## Mn4P3 in C2/m
r2SCAN meta-GGA results
lattice parameter a: 12.77 angstrom
b-axis lattice constant: 3.315 angstrom
lattice parameter c: 8.930 angstrom
ρ: 5.617 g/cm3
mean distance to the closest neighbouring atom: 2.326 angstrom
lattice angle β of the conventional cell: 102.2 °

## Th4N2Bi2SO in C222
r2SCAN meta-GGA results
lattice parameter a: 5.952 angstrom
b-axis lattice constant: 13.26 angstrom
lattice parameter c: 5.953 angstrom
ρ: 10.05 g/cm3
mean distance to the closest neighbouring atom: 2.628 angstrom

## La4Ti3O12 in R-3
r2SCAN meta-GGA results
lattice parameter a: 5.565 angstrom
lattice parameter c: 26.20 angstrom
ρ: 6.317 g/cm3
mean distance to the closest neighbouring atom: 2.024 angstrom
minimum first-shell distance around O: 1.870 angstrom
longest O bond length in the first coordination shell: 2.097 angstrom
experimental value: a = 5.561, c = 26.24 Å (neutron powder diffraction refinement)

## Sn3Ge12Si in R3m, -1.6% isotropic strain within the (0001) plane
r2SCAN meta-GGA results
lattice parameter a: 4.069 angstrom
lattice parameter c: 81.29 angstrom
ρ: 5.366 g/cm3
mean distance to the closest neighbouring atom: 2.477 angstrom
minimum first-shell distance around Si: 2.396 angstrom
longest Si bond length in the first coordination shell: 2.536 angstrom

## LaPd in Cmcm
r2SCAN meta-GGA results
lattice parameter a: 3.975 angstrom
b-axis lattice constant: 11.14 angstrom
lattice parameter c: 4.628 angstrom
ρ: 7.948 g/cm3
mean distance to the closest neighbouring atom: 3.064 angstrom
experimental value: a = 3.947, b = 11.036, c = 4.663 Å (Guinier powder diffraction, on the paper's own axes)

## Ni4CuSe8 in F-43m
DFT (PBEsol) results
lattice parameter a: 9.876 angstrom
ρ: 6.413 g/cm3
mean distance to the closest neighbouring atom: 2.345 angstrom

## AuInS2 in P4_2/m, -0.5% isotropic strain within the (001) plane
HSE06 hybrid DFT results
lattice parameter a: 6.350 angstrom
lattice parameter c: 6.781 angstrom
ρ: 4.565 g/cm3
mean distance to the closest neighbouring atom: 2.351 angstrom
minimum first-shell distance around S: 2.300 angstrom
longest S bond length in the first coordination shell: 2.505 angstrom

## Ti3MoSi4C8 in R3m, at p = 1.5 GPa
r2SCAN meta-GGA results
lattice parameter a: 3.155 angstrom
lattice parameter c: 64.56 angstrom
ρ: 4.010 g/cm3
mean distance to the closest neighbouring atom: 1.929 angstrom
minimum first-shell distance around Si: 1.877 angstrom
longest Si bond length in the first coordination shell: 1.946 angstrom